First-principles data

| compound | symmetry | case | theory | remark | top zone-centre optical mode [cm-1] | experimental value |
|---|---|---|---|---|---|---|
| AgAuN4Te2 | P-1 | +1.5% uniaxial strain along [010], other dimensions held | r²SCAN+D3(BJ) | without LO-TO splitting | 2401 | - |
| Ta2W3Ge | R-3m | - | GGA-PBEsol | without LO-TO splitting | 353 | - |
| orthorhombic CaCdHgF₆ | Imm2 | in the SrCaHgF₆ lattice | GGA-PBEsol | without LO-TO splitting | 334 | - |
| monoclinic ordered ZrTa₀.₅Nb₀.₅O₄F | P2 | +0.75% equibiaxial strain in (001) | GGA-PBEsol | without LO-TO splitting | 894 | - |
| tetragonal Pt₃Cd | P4/mmm | - | SevenNet-l3i5 (machine-learned potential) | without LO-TO splitting | 166 | - |
| rhombohedral Sr₂FeAuO₆ | R3̄ | - | GGA-PBEsol | not the ground state; without LO-TO splitting | 550 | - |
| CsVS2 | C2/c | - | PET-OMat-S (machine-learned potential) | without LO-TO splitting | 440 | - |
| Li2YAlSe2S2 | C2 | - | GGA-PBEsol | without LO-TO splitting | 416 | - |
| trigonal BaIrSiO₆ | P312 | uniaxially strained by -1% along [112̄0] | GGA-PBEsol | doubtful; without LO-TO splitting | 737 | - |
| trigonal TlCdRhBr₆ | P312 | in the TlCdRhCl₆ lattice | r²SCAN | without LO-TO splitting | 255 | - |
| cubic MgTiPtCu | F4̄3m | - | PET-OMat-S (machine-learned potential) | without LO-TO splitting | 295 | - |
| monoclinic CsO₂F₂ | C2/m | - | HSE | doubtful: it relaxed to a cell whose proportions differ from the given one's by over 8%; without LO-TO splitting | 1768 | - |
| rhombohedral Ti₂PdAl₃ | R3̄m | - | HISS | without LO-TO splitting | 518 | - |
| cubic Y₂PtAg | Fm3̄m | - | LDA | without LO-TO splitting | 172 | - |
| tetragonal AgCuIn₂Se₄ | I4̄ | - | r²SCAN | without LO-TO splitting | 211 | - |
| rhombohedral ordered Ga₀.₆Al₀.₄P₀.₆Sb₀.₄ | R3m | - | r²SCAN | without LO-TO splitting | 442 | - |
| monoclinic Ag₂GeS₃ | Cc | -1% equibiaxial strain in (010) | HSE | without LO-TO splitting | 429 | - |
| LuCoIrGe2 | I-4m2 | -1.5% biaxial strain in the (001) plane | r²SCAN | without LO-TO splitting | 303 | - |
| rhombohedral ordered CdS₀.₇₅Se₀.₁₂₅Te₀.₁₂₅ | R3m | uniaxially strained by -1% along [0001] | PET-OMAD-S (machine-learned potential) | without LO-TO splitting | 294 | - |
| monoclinic V₂CdCl₆ | C2/m | - | HSE06+D3(BJ) | not the ground state; without LO-TO splitting | 295 | - |
| orthorhombic InCl (indium(I) chloride) | Cmcm | (001) biaxial strain, ε∥ = +1.5%, ε⊥ = 0 | r²SCAN | without LO-TO splitting | 132 | - |
| hexagonal NbAgRu | P6₃/mmc | - | MACE-MPA-0 (machine-learned potential) | without LO-TO splitting | 208 | - |
| Nb2FePtSn2 | I-42d | - | r²SCAN | without LO-TO splitting | 273 | - |
| tetragonal NiPtCu₈ | P4/m | +0.8% equibiaxial strain in (001) | GGA-PBEsol | without LO-TO splitting | 256 | - |
| rhombohedral InGa₂Se₂ | R3m | - | GGA-PBEsol | without LO-TO splitting | 167 | - |
| rhombohedral Ag₂CdGeCl₆ | R3 | in the Ag₂PbGeCl₆ lattice | r²SCAN | without LO-TO splitting | 245 | - |
| LiYAg2P2 | P-3m1 | - | MACE-MPA-0 (machine-learned potential) | without LO-TO splitting | 317 | - |
| tetragonal RhNi₂Ag₃ | P4/mmm | - | r²SCAN | without LO-TO splitting | 228 | - |
| rhombohedral perovskite potassium niobate | - | +1.5% shear, axes [112̄0] and [11̄00] | r²SCAN | without LO-TO splitting | 592 | unstrained KNbO3 (R3m): highest zone-centre phonon 600 cm⁻¹ (A1(TO) frequency) |
| cubic Y₂ZnIn | Fm3̄m | - | r²SCAN | without LO-TO splitting | 154 | - |
| tetragonal Cu₂AlBSe₄ | I4̄ | uniaxially strained by -1.5% along [001] | GGA-PBEsol | without LO-TO splitting | 550 | - |
| rhombohedral ScYS₃ | R3c | - | r²SCAN | without LO-TO splitting | 343 | - |